Simulation summary

Cd2HgS2Se (space group P3m1), at 1 GPa by DFT (PBE) -> volume 27.1 Å³ per atom
monoclinic CrMnO$_8$V$_2$ (space group No. 12), -1% biaxial strain in the (001) plane by DFT (PBE) -> volume 11.9 Å³ per atom
trigonal Ge$_2$O$_8$SiSn (space group No. 143) by DFT (PBEsol) -> volume 18.4 Å³ per atom
ScInGa2O6 (space group R3) by DFT (PBE) -> volume 11.3 Å³ per atom
Ge2N2O (space group Cmc21) by DFT (r2SCAN) -> volume 13.8 Å³ per atom [measured: volume 13.68 Å³/atom (diffraction)]
GeGa2Te4 (space group R-3m) by rVV10 -> volume 28.6 Å³ per atom
trigonal C$_4$Ta$_5$Ti$_3$ (space group No. 156) by DFT (PBE) -> volume 13.5 Å³ per atom
M'-type yttrium tantalate, +2.4% biaxial strain in the (001) plane by PET-MAD-S 1.6 (machine-learned potential) -> volume 12.6 Å³ per atom [measured: unstrained YTaO4 (P2/c): volume 12.21 Å³/atom (diffraction)]
Cd2ZnTe3 (space group P-3m1) by SevenNet-0 (machine-learned potential) -> volume 27.2 Å³ per atom
orthorhombic Hf$_2$O$_6$PbSn (space group No. 38), -1% biaxial strain in the (010) plane by SevenNet-0 (machine-learned potential) -> volume 14.4 Å³ per atom
tetragonal CCd$_2$Na$_4$S$_2$ (space group No. 123) by DFT (r2SCAN) -> volume 20.7 Å³ per atom
CSi3 (space group P-4m2) by rSCAN -> volume 14.7 Å³ per atom
cubic Co$_7$Ge$_6$V$_4$ (space group No. 229) by DFT (r2SCAN) (remark: doubtful) -> volume 12.7 Å³ per atom
monoclinic C$_5$Ge$_2$Si$_4$Ta$_3$ (space group No. 8) by MACE-MPA-0 (machine-learned potential) -> volume 12.6 Å³ per atom
TaW2N3 (space group Amm2), +3% biaxial strain in the (100) plane by MACE-MPA-0 (machine-learned potential) -> volume 10.6 Å³ per atom
monoclinic Al$_5$CoCu (space group No. 8) by DFT (PBE) -> volume 14.3 Å³ per atom
tetragonal B$_2$La$_3$N$_3$Ni$_2$ (space group No. 139), +1.2% biaxial strain in the (001) plane by MACE-MPA-0 (machine-learned potential) -> volume 14.5 Å³ per atom [measured: unstrained B2La3N3Ni2 (I4/mmm): volume 14.30 Å³/atom (diffraction)]
tetragonal NbAs (niobium arsenide) (space group No. 109), +3% biaxial strain in the (100) plane by DFT (PBEsol) -> volume 17.7 Å³ per atom [measured: unstrained NbAs (I41md): volume 17.39 Å³/atom (diffraction)]
LaYAl2O6 (space group R32), -1% biaxial strain in the (10-10) plane by MACE-MPA-0 (machine-learned potential) -> volume 10.7 Å³ per atom
orthorhombic CuNi (space group No. 51) by DFT (PBEsol) -> volume 10.8 Å³ per atom
trigonal Co$_2$MnPb$_2$Ru (space group No. 164), +1.5% uniaxial strain along [1-100] by DFT (PBE) -> volume 16.0 Å³ per atom
hexagonal Ga$_2$La (space group No. 191) by AM05 -> volume 23.1 Å³ per atom [measured: volume 23.71 Å³/atom (diffraction)]
zinc-blende gallium arsenide (space group No. 216) by DFT (LDA) -> volume 22.1 Å³ per atom [measured: volume 22.59 Å³/atom (diffraction)]
WPtSe2Te2 (space group P2/m) by optB88-vdW -> volume 25.9 Å³ per atom
GaAl2Sb3 (space group P3m1) by WC -> volume 29.5 Å³ per atom
HfSiO4 (space group C2) by DFT (PBE) -> volume 20.4 Å³ per atom [measured: HfSiO4 (I41/amd): volume 10.73 Å³/atom (diffraction)]
WC-type niobium nitride by PBE+rVV10L -> volume 10.9 Å³ per atom [measured: volume 10.44 Å³/atom (diffraction)]
Fe (space group Fm-3m) by DFT (PBE) (remark: doubtful) -> volume 10.3 Å³ per atom [measured: volume 11.58 Å³/atom (diffraction)]
tetragonal CoLa$_2$S$_6$V (space group No. 123) by MACE-MPA-0 (machine-learned potential) -> volume 19.4 Å³ per atom
trigonal ordered Ge$_{0.25}$Si$_{0.75}$ (space group No. 156), -2% biaxial strain in the (10-10) plane by PET-OMat-S (machine-learned potential) -> volume 20.5 Å³ per atom
NiO (space group Fm-3m), +1.2% biaxial strain in the (001) plane by MACE-MPA-0 (machine-learned potential) (remark: not the ground state) -> volume 9.7 Å³ per atom [measured: unstrained NiO (Fm-3m): volume 9.11 Å³/atom (diffraction)]
β-pyrochlore CsO$_6$Os$_2$, +3% biaxial strain in the (001) plane by DFT (PBEsol) -> volume 14.9 Å³ per atom